Computed values

## tetragonal LuTe2Tl in I4/mcm
AM05 results
calculated direct band gap: 0.938 eV

## Pt2Pd3RuSi3 in Pm, -0.75% uniaxial strain along [100]
DFT (PBEsol) results
average volume per atom: 14.1 Å^3/atom

## monoclinic Cl5K4Na in C2/m, (001) biaxial strain, ε = +1%
DFT (PBE) results
calculated E_gap: 4.95 eV

## Co6PtNi in P-6m2, +1.6% uniaxial strain along [0001]
DFT (PBEsol) results
magnetization M: 1.36 μB per atom

## monoclinic ZrTiO4 (zirconium titanate) in Cm
DFT (PBEsol) results
harmonic mean of the directional hole effective masses: 1.677 m₀

## cubic lanthanum aluminium oxide, ε_[110] = -1%, uniaxial
PET-OMAD-S (machine-learned potential) results
strain energy Es: 1.167 meV/atom
uniaxial tensile stress (negative in compression): -3.517 GPa

## trigonal N6NiSc5 in P-3m1
DFT (r2SCAN) results
remark: doubtful
density of states within about 0.4 eV of the Fermi energy: 0.217 states/eV per atom
spin polarization P close to the Fermi level: 96.28 %

## cubic ZnF2 (zinc(II) fluoride) in Fm-3m
DFT (r2SCAN) results
average volume per atom: 10.4 Å^3/atom
observed: ZnF2 (P42/mnm): volume 11.55 Å³/atom (diffraction)

## trigonal HfSe2 (hafnium(IV) selenide) in P-3m1, constrained to the HfS2 lattice
DFT-LDA results
density of states within about 0.2 eV of the Fermi energy: 0.155 states/eV per atom
average vF: 4.295 10⁵ m/s

## WTeMo2O12 in Imm2
DFT (r2SCAN) results
calculated direct band gap: 1.442 eV

## monoclinic Ge3Ir2Pt2Si in Pm
PET-OMat-S (machine-learned potential) results
bulk modulus K: 166 GPa

## WNbAlN3 in P-62m
PET-OMAD-S (machine-learned potential) results
average volume per atom: 10.6 Å^3/atom

## tetragonal GeO8SiSn2 in I-4
SevenNet-l3i5+D3(BJ) (machine-learned potential) results
bulk modulus K: 179 GPa

## Mn2TlO4 in Pnma
PBE+U results
highest spin moment of any atom: 3.890 μ_B

## monoclinic InN4ScY2 in P2/m, (001)-plane biaxial strain: -2.4%, cell clamped out of plane
DFT (PBE) results
harmonic mean of the directional hole effective masses: 0.441 m₀

## LaScO3 in C2/m, -1.5% biaxial strain in the (100) plane
DFT (r2SCAN) results
d_max from Sc to its first coordination shell: 2.227 angstrom
out-of-plane strain ε⊥ for the (100) orientation: 1.425 %